First-principles data

We ran r2SCAN+U on MoMn<sub>2</sub>NiO<sub>6</sub> [No. 146] and found that its atomic volume is 11.0 Å^3/atom.
When VMnKO<sub>4</sub> [No. 63] is calculated with r2SCAN+U, the minimum of the donor d character at the valence band edge and the acceptor d character at the conduction band edge is 47 %.
We ran r²SCAN on CuZnBeSe3 [Cc] and found that its ΔE<sub>f</sub> is -0.60 eV/atom.
We ran r2SCAN+rVV10 on hafnium(III) bromide [No. 193] and found that its chain–chain binding energy E<sub>bind</sub> is 134 meV/Å.
We ran r²SCAN on AlGa<sub>4</sub>As<sub>5</sub> [No. 82] and found that its net magnetization is 0.00 Bohr magnetons per atom.
We ran r2SCAN+U on rosiaite-type strontium metaantimonate and found that its crystal density is 5.42 g/cc and its formation energy with respect to competing phases is -104 meV/atom.
When double perovskite CaBa<sub>2</sub>TeO<sub>6</sub> is calculated with r2SCANh, the atomic volume is 14.8 Å^3/atom.
Experimentally, TiO2 (P42/mnm) has a volume of 10.40 Å³/atom (diffraction). When titanium(IV) oxide [No. 62] is calculated with r2SCANh, the atomic volume is 16.2 Å^3/atom.
We ran r2SCAN+rVV10 on TcNa<sub>2</sub>I<sub>6</sub> [No. 162] and found that its calculated band gap E<sub>g</sub> is 1.04 eV.
We ran HSEsol on MgCd2TeO6 [R3] and found that its ΔE<sub>f</sub> is -1.55 eV/atom.
When CoRbO<sub>2</sub> [No. 40] (transition: Néel) is calculated with r2SCAN+U fit to orders, Monte Carlo, the Néel temperature T<sub>N</sub> from a fit to the energies of magnetic orderings is 707 K.
When CoNiAc<sub>2</sub>O<sub>6</sub> [No. 123] is calculated with r2SCAN+U, the ΔE<sub>f</sub> is -2.52 eV/atom.
When AlMg<sub>2</sub>SbN<sub>4</sub> [No. 7] is calculated with r2SCAN+rVV10, the ΔE<sub>f</sub> is -0.87 eV/atom.
We ran HSE06 on OsNiO<sub>4</sub> [No. 65] and found that its HSE06 band gap is 0.00 eV.
When Au<sub>4</sub>Mg<sub>5</sub>Sc [No. 83] is calculated with r²SCAN, the atomic volume is 18.6 Å^3/atom.
When PtNi<sub>3</sub>Rb<sub>3</sub>O<sub>8</sub> [No. 12] is calculated with r2SCAN+U (remark: the magnetic order is undecided), the net magnetization is 0.20 Bohr magnetons per atom.
Experiment gives CuI (F-43m) a density of 5.63 g/cm³ (298 K) and a cohesive energy of 125 kcal/mol, or 2.71 eV per atom (thermochemical cycle). We ran r2SCAN+rVV10 on zinc-blende cuprous iodide and found that its crystal density is 5.91 g/cc, its formation energy with respect to competing phases is 26 meV/atom and its energy of cohesion is 2.96 eV/atom.
We ran r²SCAN on V<sub>2</sub>TiS<sub>4</sub> [No. 12] and found that its net magnetization is 0.00 Bohr magnetons per atom.
When Sr2CdGe [Fm-3m] is calculated with r²SCAN, the calculated band gap E<sub>g</sub> is 0.00 eV.
We ran r²SCAN on PdHgRb<sub>2</sub>F<sub>6</sub> [No. 87] and found that its atomic volume is 17.2 Å^3/atom.
We ran GGA-PBE on Pt<sub>3</sub>Cs<sub>2</sub>Se<sub>4</sub> [No. 69] and found that its atomic volume is 31.5 Å^3/atom.
When PrMnGeO5 [P-1] is calculated with r2SCAN+U, the crystal density is 5.76 g/cc and the formation energy with respect to competing phases is -7 meV/atom.
When NpAs [Pm-3m] is calculated with GGA-PBE, the net magnetization is 1.99 Bohr magnetons per atom.
When Nb<sub>2</sub>Fe<sub>3</sub>Ni<sub>3</sub>O<sub>12</sub> [No. 1] is calculated with r²SCAN, the ΔE<sub>f</sub> is -1.91 eV/atom.